First-principles data

HSE12s gives cubic RhCoZnAl(110) [#216] (d_slab = 6.2 Å) (remark: doubtful) a density of states within about 0.2 eV of the Fermi level of 0.333 states/eV per atom and a spin polarisation near the Fermi level of -15.25 %.

LDA predicts that the neutral Al self-interstitial in hexagonal Mg14CuAl [#187] (relative to the pure elements, supercell of 48 atoms) (remark: doubtful: it includes the strain energy of another functional's geometry) has a formation energy of 0.28 eV.

r2SCAN predicts that Nb substituting for Ti in MgTiPd [P4/nmm] (1 in 8) has a substitution energy of 0.36 eV.

rev-vdW-DF2 gives a Re atom occupying a Si lattice site in cubic trinickel silicide [#221] (with 25% rhenium) a density of states within about 0.4 eV of the Fermi level of 0.789 states/eV per atom.

HSEsol predicts that cubic thallium hexafluorogermanate [#225] has a calculated smallest direct gap of 5.910 eV.

PBEsol gives a Cd atom occupying a Mg lattice site in hexagonal Mg2Cu3Ge [#194] (site fraction 1/12) a density of states within about 0.4 eV of the Fermi level of 0.213 states/eV per atom.

optB88-vdW gives the (001) surface of Hf2Ti2N3 [C2/m] (10.1 Å film) a work function of 3.12 eV.

PBEsol predicts that a (10-11) film of Ta6Al7 (about 13 Å thick, with Ga for the outermost Al) has a calculated band gap of 0.00 eV.

r2SCAN+rVV10 predicts that cubic manganese aluminum(110) [#221] (d_slab = 14.4 Å) has a work function of 4.50 eV.

PBEsol predicts that neutral antisite Ge on the Sn sublattice (site 1 of 6) in triclinic Sn3Ge3Si [#1] (42-atom simulation cell) (remark: doubtful) has a density of states within about 0.4 eV of the Fermi level of 0.114 states/eV per atom.

HSE06 predicts that a Lu atom occupying an Y lattice site in hexagonal MgYPt2P2 [#194] (site fraction 1/6) has a substitution energy of 0.37 eV.

SevenNet-l3i5 (machine-learned potential) predicts that cubic TaCoNiAl [#216] (remark: without LO-TO splitting) has a highest zone-center phonon of 236 cm⁻¹.

r2SCAN predicts that a Ru atom occupying a Fe lattice site (next to 8 Fe) in rhombohedral Fe6Si [#166] (site fraction 1/24) has a lattice constant a of 4.038 Å, a lattice constant c of 17.25 Å, a mean distance from the doped site to its 8 nearest neighbours of 2.516 Å and a change in volume per atom of 1.170 %.

r2SCAN gives η-AuSn4 [#68] a volume of 25.5 Å³ per atom. When AuSn4 (Aea2) is measured, the volume is 24.84 Å³/atom (diffraction).

HSE06 predicts that a La atom occupying a Dy lattice site in cubic DyNi4Cd [#216] (site fraction 1/4) (remark: not the ground state) has a density of states within about 0.4 eV of the Fermi level of 0.346 states/eV per atom, a spin polarisation near the Fermi level of -17.13 %, a net spin moment of the cell of 19.94 μB and a largest spin moment on one atom of 4.911 μB.

rSCAN gives wurtzite copper hydride(11-20) (d_slab = 7.1 Å) an ionization energy of 4.67 eV.